Computed values

r2SCAN run on Sc2InS4 in C2/m finished: computed band-gap energy = 1.6 eV
r2SCAN run on Sc3GaO6 in R-3 finished: mass per unit volume = 4.39 g/cc, formation energy ΔEcp relative to the most competing phases = 11 meV per atom, E_coh = 6.60 eV atom⁻¹
strained cells' stresses (r2SCAN) run on Ag₂MgGeTe₄ in I4̄2m, temperature: 600, bands: hse06, carriers: electrons, doping: 19 finished: longitudinal modulus CL as entered in AMSET = 61 GPa
r2SCAN run on ScRhSe in F4̄3m finished: formation enthalpy = -1.2 eV atom⁻¹
PBEsol run on AlB2-type tantalum diboride finished: computed band-gap energy = 0.0 eV [experimental value: band gap 0 eV (metallic, no gap)]
r2SCAN run on Sc₃SeS₃ in I4₁32 finished: current spin polarization P (majority minus minority) = 0.00 %, minimum plasma frequency over all directions = 2.53 eV, ħω_p (largest principal component) = 2.53 eV, ρλ product = 30.1 10⁻¹⁶ Ω m², resistivity × electron MFP, best axis = 30.1 10⁻¹⁶ Ω m², resistivity–mean free path product along the least favorable axis = 30.1 10⁻¹⁶ Ω m²
Boltzmann transport at a constant relaxation time (r2SCAN's bands fitted to HSE06's, with spin-orbit coupling) run on HfMoTe2SeS in P-3m1, temperature: 300, bands: hse06, doping: 20 finished: p-type Seebeck coefficient S (CRTA, p = 10²⁰ cm⁻³, T = 300 K) = 153 μV/K, transport effective mass of holes for p = 10²⁰ cm⁻³ at 300 K = 1.55 m_e, complexity factor (p-type, 10²⁰ carriers/cm³, 300 K) = 0.9, (S²σ)_max for hole doping (CRTA, τ = 10 fs, T = 300 K) = 5.0 μW/(cm K²), maximum p-type power factor along the best axis at 300 K (τ = 10 fs) = 7.6 μW/(cm K²), p-type PF_best/PF_worst at 300 K and the optimal doping for the best axis = 1000
r2SCAN+rVV10 run on thallium bismuth selenide in Fd3̄m finished: cell volume per atom = 29 Å3/atom
r2SCAN+DMFT at 600 K with no U on the anions run on Mg2MnCu3Sb3 in Imm2, double counting: following, bands: r2scan, kelvin: 600 (remark: with mostly assumed scattering) finished: DMFT power factor in the paramagnetic state at 600 K = 0.3 μW/(cm K²), κel (DMFT, PM phase, T = 600 K) = 5.8 W/(m·K)
vdW-DF-cx run on CuGa₄ in I4/mmm finished: cell volume per atom = 17 Å3/atom
r2SCAN+rVV10 run on Ti₃Ru₂OsP₃ in Pnma, (230) face finished: surface energy σ = 2.3 J/m²
first-order quasi-harmonic phonons in HSE06 (with r2SCAN's k-mesh correction) run on α-copper gallium oxide finished: vibrationally corrected HSE06 volume V at T = 300 K = 11.10 Å3/atom, absolute ratio of negative- to positive-Grüneisen mode contributions to thermal expansion at 300 K (HSE06) = 1 % [experimental value: volume 11.32 Å³/atom (diffraction)]
anisotropic Eliashberg theory in r2SCAN run on YB in R-3m finished: Tc (anisotropic Eliashberg, r2SCAN, any SOC correction included) = 6.0 K
r2SCAN run on GeSi₂O₆ in P2₁2₁2₁ finished: cell volume per atom = 14 Å3/atom
isotropic Eliashberg theory in r2SCAN run on MgPdAs in I4/mmm finished: isotropic Eliashberg Tc (r2SCAN) = 0.0 K
r2SCAN+rVV10 run on germanium monosulfide in R3̄m finished: bulk elastic modulus = 36 GPa [experimental value: GeS (alpha-SnS type, Pnma): bulk modulus 40.7 GPa]